First-principles data

WVC2 (P-6)
functional: r2SCAN+SOC
volume: 11 Å³ per atom

Pt2PdGa (Fmmm)
functional: PBEsol
volume: 15 Å³ per atom

orthorhombic Cu2MgO4 (Pmna)
functional: PET-OMAD-S (machine-learned potential)
volume: 10 Å³ per atom

tetragonal Al4AsO3 (I4/mmm)
functional: r²SCAN
volume: 13 Å³ per atom

4H-germanium
functional: Tersoff (force field)
volume: 23 Å³ per atom
observed: Ge (Fd-3m): volume 22.63 Å³/atom (298 K, diffraction)

Sr2CaBN3 (P4/mmm)
functional: r²SCAN
volume: 17 Å³ per atom

CoN (F-43m), at 6 GPa
functional: PBEsol
volume: 9 Å³ per atom

orthorhombic HgAt2 (Cmc21)
functional: r2SCAN+D3(BJ)
volume: 43 Å³ per atom

Ca2YS3 (P-3m1)
functional: r²SCAN
volume: 22 Å³ per atom

trigonal Si3C (P3m1), at 10 GPa
functional: GAM
volume: 13 Å³ per atom

rhombohedral ZrOHI (R-3m), at 8 GPa
functional: r2SCAN+D3(BJ)-ATM
volume: 14 Å³ per atom

monoclinic Hf2SnSiO8 (C2/m)
functional: PBEsol
volume: 11 Å³ per atom

trigonal GaSrP (P3m1)
functional: BEEF-vdW
volume: 25 Å³ per atom

tetragonal CuPt4 (I4/mmm)
functional: BEEF-vdW
volume: 15 Å³ per atom

tetragonal Pb4S2SeTe (P4mm)
functional: PBEsol
volume: 29 Å³ per atom

Li2SnF6 (P-31m)
functional: PBEsol
volume: 11 Å³ per atom

CsBiSeTe (R3m)
functional: PET-MAD-S 1.6 (machine-learned potential)
volume: 38 Å³ per atom

SnGe4SSe4 (R3m), -2% uniaxial strain along [0001]
functional: PBEsol
remark: doubtful: it relaxed to a cell whose proportions differ from the given one's by over 8%
volume: 22 Å³ per atom

VSSe (P63mc)
functional: rVV10
volume: 19 Å³ per atom

rhombohedral Al3CoTa2 (R-3m)
functional: PBEsol
volume: 14 Å³ per atom

monoclinic AgCuRbFrTe2 (C2/m)
functional: PET-MAD-S 1.6 (machine-learned potential)
volume: 35 Å³ per atom

monoclinic Cu5Ge (C2/m)
functional: HSE06
volume: 12 Å³ per atom

orthorhombic perovskite potassium niobium oxide
functional: optB88-vdW
volume: 13 Å³ per atom
observed: volume 12.94 Å³/atom (diffraction)

orthorhombic Zr2InScO4 (Cmmm)
functional: HISS
volume: 13 Å³ per atom

orthorhombic TiSi3C4 (Pmm2), +1% biaxial strain in the (001) plane
functional: r²SCAN
volume: 11 Å³ per atom

tetragonal GaInNa2Te4 (I-4), at 8 GPa
functional: r2SCAN+SOC
volume: 27 Å³ per atom

anatase TiO2 (I41/amd)
functional: PET-MAD-S 1.6+D3(BJ) (machine-learned potential)
volume: 11 Å³ per atom
observed: volume 11.36 Å³/atom (diffraction)

VRuCoSi3 (R3m)
functional: LDA
volume: 14 Å³ per atom

hexagonal HgZnAg8Ca2 (P-6m2)
functional: r²SCAN
volume: 21 Å³ per atom

tetragonal NiCoLaB2 (I-4m2)
functional: WC
volume: 13 Å³ per atom

MgTiN2 (R-3m)
functional: PBEsol
volume: 10 Å³ per atom

trigonal silver gallium diselenide (AgGaSe2) (P3m1)
functional: MS-PBEl
volume: 26 Å³ per atom
observed: AgGaSe2 (I-42d): volume 24.42 Å³/atom (diffraction)